First-principles data

r2SCAN+rVV10 gives orthorhombic SiSe<sub>2</sub> (Ibam) (+1% biaxial strain in the (100) plane, other dimensions held) an electron effective mass of 0.70 electron masses.
PBEsol predicts that Mn2Sb (P4/nmm) (spins alternating (110) planes) has a density of 8.271 g/cm³ and a mean distance to the nearest neighbour of 2.600 Å. In the lab, Mn2Sb (tetragonal, P4/nmm) shows a density of 7 g/cm³ (298 K).
r2SCAN predicts that cubic In<sub>2</sub>Ge<sub>2</sub>O<sub>7</sub> (-0.5% biaxial strain in the (110) plane) has a calculated smallest direct gap of 2.159 eV. Experiment gives unstrained In2Ge2O7 (C2/m) a band gap of 4.43 eV.
PBE gives Zr3O (R-3c) (+1.5% uniaxial strain along [0001]) a volume of 18.2 Å³ per atom. When unstrained Zr3O (R-3c) is measured, the volume is 17.83 Å³/atom (diffraction).
AM05 predicts that Sc2InN3 (P4/mmm) (remark: doubtful: it includes the strain energy of another functional's geometry) has a formation energy of -1.42 eV per atom.
r2SCAN+rVV10 predicts that HfTe<sub>2</sub> (P-3m1) has a density of states within about 0.2 eV of the Fermi level of 0.145 states/eV per atom.
r2SCAN predicts that Ti<sub>3</sub>NbO<sub>8</sub> (Pmm2) (+2.4% biaxial strain in the (010) plane) has a lattice constant a of 3.950 Å, a lattice constant b of 5.919 Å, a lattice constant c of 9.163 Å, a density of 2.825 g/cm³, a mean distance to the nearest neighbour of 1.877 Å and a shortest distance from Ti to its first shell of neighbours of 1.795 Å.
PBE predicts that Hg<sub>3</sub>Ta (Pm-3m) has a density of 15.96 g/cm³, a mean distance to the nearest neighbour of 3.065 Å, a lattice constant a of 4.335 Å and a mean distance from the Hg site to its 12 nearest neighbours of 3.065 Å.
PET-OMAD-S (machine-learned potential) gives Ti<sub>3</sub>CN<sub>2</sub> (C2/m) (C2/m order) a shear modulus (Hill average) of 183.5 GPa, a Young's modulus (Hill average) of 449.6 GPa, a highest zone-centre vibration of the computed cell of 709.6 cm⁻¹, an energy relative to the C2/c order of -0.440 meV/atom, a Poisson's ratio (Hill average) of 0.225 and a longitudinal speed of sound in a polycrystal of 9.811 km/s.
rVV10 predicts that a 2D form of PbSe (-0.5% uniaxial strain in its plane, at right angles to a shortest lattice vector) has a calculated band gap of 1.16 eV.
revPBE gives beta-SiC a calculated band gap of 1.38 eV. Experiment gives SiC (F-43m) a band gap of 2.3 eV (β (cubic, 3C)).
LDA gives Ni<sub>3</sub>Fe<sub>2</sub>Mn (P4/mmm) (-1% biaxial strain in the (001) plane) a calculated band gap of 0.00 eV.
PBE+D3(BJ) gives ZnSiN<sub>2</sub> (R3m) a volume of 10.5 Å³ per atom.
PBE+D3(BJ) predicts that rhombohedral Mg2AsBr (R3m, No. 160) has a lowest optical phonon at the zone centre (negative if imaginary) of 46.90 cm⁻¹.
rev-vdW-DF2 gives 1T-SnSe<sub>2</sub> (P-3m1) an elastic constant C33 of 27.96 GPa, an elastic constant C44 of 9.68 GPa and a Poisson's ratio (Hill average) of 0.263.
rigid-ion Morse (force field) predicts that quartz-type GeO<sub>2</sub> (+1.5% biaxial strain in the (11-20) plane, other dimensions held) has an energy relative to the unstrained cell of 0.896 meV/atom and a mean in-plane stress, positive in tension of 0.607 GPa.